Simulation summary

At the r²SCAN level, LuRhIn (Pnma) (short axis b, intermediate axis a, long axis c) shows an a-axis length of 6.879 Å, a lattice parameter b of 4.196 Å and a unit cell dimension c of 8.428 Å. As measured, it has a = 6.903, b = 4.131, c = 8.482 Å (X-ray diffraction, on the paper's own axes).
According to r2SCAN ΔSCF on HSE06 geometries, a Si atom (bonded to 3 Si at 2.35 to 2.38 Å; 0.0 Å from the defect's centre; 0.4 Å into the Si from the Si/SiO2 interface at the channel's upper face) at a Si dangling bond (backed by three Si) (charge -1; 0.4 Å into the Si from the Si/SiO2 interface at the channel's upper face) in a stack of HfO2/SiO2 on Si(001) (model 2) (remark: atoms' shifts narrowly missed their lab check; one small model of the interface; the frozen core made Si's shifts 12% too large in test molecules) has a change in the same atom's Si 2p binding energy on introducing the defect of -1.43 eV.
At the optB88-vdW//rev-vdW-DF2 level, the surface reaction CH3N(CH2)CHCHN(CH2)CH2* → CH3N(CH)CHCHN(CH2)CH2* + H* on the Ni-terminated δ-Ni2Si(100) surface (axes b < a < c) (remark: not checked against measurements) shows an energy change of the surface reaction, each species adsorbed on its own of 0.53 eV.
At the LDA on r2SCAN+rVV10 geometries level, Mg_Al substitutional defect at the 180° DW on (21-30) in wz-AlN (IDB* wall with kinks 2½ cells apart that move as it steps, under +2% biaxial strain transverse to the polar axis, one defect of charge -1 per 82 Å² of wall) (remark: not checked against measurements; uncorrected for its images' field, which can attract the wall) shows an energy barrier for the domain wall to step through the defect in the easier direction of 0.659 eV, a harder-direction activation barrier for a domain-wall step across the defect of 0.665 eV, an overall migration barrier of the domain wall past the defect in the easier direction of 0.886 eV and an Ea for domain-wall motion past the defect (overall, hard direction) of 0.954 eV.
According to RPBE//rev-vdW-DF2, the conversion of adsorbed Ti(NH3)Br4 to adsorbed Ti(HBr)(NH2)Br3 on the N/Ti-terminated TiN(100) surface (remark: this method puts whole depositions too far uphill; a bond is so stretched that an adsorbate may be little more than its pieces) has an energy change of the surface reaction, each species adsorbed on its own of 1.23 eV.
According to HSE06 ΔSCF on r2SCAN+rVV10 geometries, a surface Hf atom (bonded to 6 O, and to O of the adsorbate; 1.8 Å below the adsorbate-free surface's top heavy atom) beside the adsorbed product of the step (O)2Hf(NEtMe)2* + H2O → (O)2Hf(NEtMe)(OH)* + HNEtMe (earlier: Hf(NEtMe)4 binds at O-H and loses NEtMe as HNEtMe, then the grafted group loses NEtMe as HNEtMe to another O-H) on hydroxylated monoclinic HfO2 (-111) facet with 2.3 terminal OH and 2.3 μ-OH groups per nm² (areal coverage of 0.76 per square nanometer) (remark: its lab check passed, but had no case like this; the product may have lower forms; less sure for a transition metal in a compound) has a Hf 4f7/2 core-level shift with respect to the substrate line of 0.12 eV.
According to a mean-field microkinetic model on rev-vdW-DF2 (worse than guessing on published processes), thermal NiSi ALD on Ni/Si-terminated NiSi(111) using the pulse sequence Ni(iPr-dad)2/SiHCl3/H2 (doses: 10 Pa for 2 s then 100 Pa for 10 s then 100 Pa for 10 s, with 5 s purges, iPr-dad: 1,4-diisopropyl-1,4-diazabutadiene) (remark: this model missed its lab check; growth from the precursor alone may be false; the model has no sink for the precursor's carbon, so any that stays limits growth; some by-products' volatility is assumed; self-limited growth, off the film's composition) has a net Ni loading per cycle at T = 400 °C of 0.80 atoms/nm² and a net Si loading per cycle at T = 400 °C of 0.39 atoms/nm².
According to ωB97M-V with measured sublimation enthalpies and rev-vdW-DF2's formation energy of the solid, the reaction 3 Rh(Me-amd)(CO)2(g) + 4 SiH3CH3(g) → Rh3Si4(s) + 3 HMe-amd(g) + 2 C2H4(g) + 6 CO(g) + 13/2 H2(g) (HMe-amd: N,N'-dimethylacetamidine, Me-amd: N,N'-dimethylacetamidinate) (remark: this method missed its lab check) has a ΔHr at 298 K of -2.78 eV.
According to LAK on r2SCAN geometries, an O atom (of a hydroxyl; neighbours In at 2.13 Å (which has 5 O), In at 2.26 Å (6 O), In at 2.56 Å (6 O); H at 0.979 Å; 0.98 Å from the defect) at interstitial H (charge -1; as a hydroxyl; nearest metals In at 2.7 Å, In at 2.7 Å, Ga at 2.9 Å, In at 3.0 Å and In at 3.0 Å) in a-In-Ga-O (cation ratio In:Ga = 1:1) (remark: such values missed their lab check; a learned potential made the glass; metals trap two of the electrons, and in HSE06 such forms are almost never as stable as charge +1) has a ¹⁷O quadrupolar coupling constant C_Q of -5.58 MHz and an asymmetry parameter of the nuclear quadrupole interaction of 0.42.
At the scalar-relativistic r2SCAN level, the isolated neutral Ru–Re diatomic system (state: lowest found, ratio: interaction energy / unscreened nuclear repulsion energy) (remark: not checked against measurements; lacks spin-orbit coupling, which matters here) shows a screening function at an interatomic distance of 1.1 Å of 0.00313, a screening function at an interatomic distance of 1.2 Å of 0.00201, a screening function at an interatomic distance of 1.3 Å of 0.00125, a screening function at an interatomic distance of 1.4 Å of 0.000729, a screening function at an interatomic distance of 1.5 Å of 0.000386 and a screening function at an interatomic distance of 1.6 Å of 0.000162.
At the r2SCAN+rVV10//rev-vdW-DF2 level, CH2CHCCHCHCHC adsorbed on Rh(111) (remark: the same calculation in rev-vdW-DF2 missed its lab check; the slab's lower magnetic state isn't used) shows a formation energy relative to CH4(g) and H2(g) of 6.36 eV.
At the PBEsol level, Hf0.5Zr0.5O2:Ti (6.25 cat%) in the monoclinic P21/c phase (in-plane lattice fixed to the polar phase's (001) plane at -3% biaxial strain, most stable orientation of this phase, one Hf15Zr15Ti2O64 special quasirandom structure) (remark: not checked against measurements) shows a min(apc, bpc, cpc) of 4.864 Å, a second-longest pseudocubic lattice parameter of 5.077 Å and a pseudocubic long-axis length of 5.386 Å.
According to HISS, amorphous indium zinc oxide (5:1 In:Zn) with one O replaced by F (EF at the CBM, chemical potentials referenced to ½F2 and ½O2) (remark: a learned potential made the glass; not checked against measurements; some sites trap no further electrons; some of its traps are shallow in r2SCAN, and may ionise in a larger cell) has a standard deviation of the site-dependent formation energy for the charge state q = -1 of 0.58 eV.
According to ωB97X-D3(BJ), gaseous cyclohexanone⁺ (doublet, cation of: cyclohexanone) has a carbon–oxygen bond length of 1.190 Å, a shortest bond distance r(C–C) of 1.529 Å, a longest C–C bond distance of 1.549 Å, a minimum bond length d_min(C–H) of 1.098 Å and a maximum bond length d_max(C–H) of 1.105 Å.
At the r2SCAN ΔSCF level, silicon-site magnesium adjacent to silicon-site arsenic in alpha-quartz silicon dioxide (charge -1, atom: O with 1 As at 1.62 Å and 1 Mg at 1.99 Å, 1.6 Å from the defect) (remark: such values missed their lab check) shows a ΔBE(O 1s) vs. defect-free bulk of -1.36 eV, an initial-state contribution to the O 1s core-level shift relative to the perfect crystal of -0.67 eV and a ΔEB(O 1s) due to final-state effects (vs. the pristine host) of -0.69 eV.
According to PBEsol + dilute-defect thermodynamics with r2SCAN vibrations, Si_Ni–Ni_i defect pair in Ni3Si (trinickel silicide) (Pm-3m) (most stable configuration found) (remark: not checked against measurements; uses lower magnetic states in which it wasn't relaxed) has a log10 of the equilibrium defect concentration per lattice site at 400 °C in the stoichiometric crystal of -27.7, a log10 ceq (per lattice site) at 400 °C, Ni-rich by 0.2 at.% of -32.0 and a log10 ceq (per lattice site) at 400 °C, Si-rich by 0.2 at.% of -23.4.
According to r2SCAN+rVV10, a free-standing fluorite (Fm-3m) CeO2(110) slab with 8 cation layers (unpassivated) (remark: not checked against measurements) has a mean nearest-neighbor cation–anion distance in cation layer 1 from the surface (two-face average) of 2.274 Å, a mean nearest-neighbor cation–anion distance in cation layer 2 from the surface (two-face average) of 2.351 Å, a mean nearest-neighbor cation–anion distance in cation layer 3 from the surface (two-face average) of 2.348 Å and a mean nearest-neighbor cation–anion distance in cation layer 4 from the surface (two-face average) of 2.350 Å.
At the CCSD(T)//ωB97X-D3(BJ) level, gaseous SiHFCl2 (name: dichlorofluorosilane) shows a vertical ionization energy of 12.34 eV, an adiabatic IE of 11.67 eV and an adiabatic electron affinity of 0.19 eV.
According to r2SCAN with semicore states, a Zn atom (bonded to 5 O at 1.91 to 2.41 Å) in amorphous multicomponent oxide with In, Ga and Zn cations in a mole ratio of 1:4:1 (pristine, quenched model 1) (remark: such values missed their lab check; a learned potential made the glass; the sign means little, as η is near 1) has a C_Q(⁶⁷Zn) of -25.2 MHz.
At the r2SCAN+rVV10 level, polar orthorhombic (Pca21) Hf0.5Zr0.5O2 with La on 12.5% of the cation sites and compensating vacancies on 3.12% of the O sites ((001) film at +2% biaxial strain, one quasi-random Hf14Zr14La4O62 cell) (remark: the polar phase is strongly distorted) shows a mean Born charge of lanthanum of 4.24 e, a mean Born charge of hafnium of 5.23 e, a mean Born charge of zirconium of 5.24 e and a mean Born charge of oxygen of -2.64 e.
At the TASK level, a Ga vacancy plus added H near the amorphous HfO2/amorphous InGa3Zn2O8 interface (within non-crystalline InGa3Zn2O8, 3.0 Å from interface no. 1) (remark: one site in one model; one charge is only metastable; the glass itself may hold the carrier; the passivant doesn't stay bonded at the defect; the defect moves or rebonds away from this site; includes a wider rearrangement of the stack; an unsure charge correction; the same calculation in HSE06 missed its lab check) shows an Et − Ev (+4/+3), a-InGa3Zn2O8 of -0.36 eV.
At the ωB97M-V//ωB97X-D3(BJ) level, the dissociative attachment of a free electron to GaBrI (gas phase, products GaBr⁻ and I) (remark: not checked against measurements) shows a thermodynamic threshold (T = 0 K) of 0.53 eV.
According to ωB97M-V//PBE0-D3(BJ), the gas-phase reaction PF3 → PF2 + F has a DH_298 (bond dissociation enthalpy) of 549.6 kJ mol⁻¹, a Gibbs free energy of reaction at 298 K and 1 bar of 505 kJ mol⁻¹, a Gibbs free energy of reaction at 500 K and 1 bar of 475 kJ mol⁻¹ and a Gibbs free energy of reaction at 700 K and 1 bar of 445 kJ mol⁻¹.
According to LAK on r2SCAN geometries, an H atom (of a hydroxyl; nearest O at 0.968 and 2.30 Å; its O has Ga at 1.88 Å (which has 5 O), Ga at 2.08 Å (6 O)) at interstitial H (charge -1; as a hydroxyl; nearest metals Ga at 2.4 Å, Ga at 2.4 Å, Ga at 2.8 Å, Ga at 3.2 Å and Ga at 3.4 Å) in amorphous Ga2O3 (remark: such values missed their lab check, which had only other elements; a learned potential made the glass; metals trap two of the electrons, and in HSE06 such forms are almost never as stable as charge +1; includes a lasting rearrangement of the glass) has a C_Q (e²qQ/h) of ²H of 0.291 MHz and an asymmetry parameter of the nuclear quadrupole interaction of 0.09.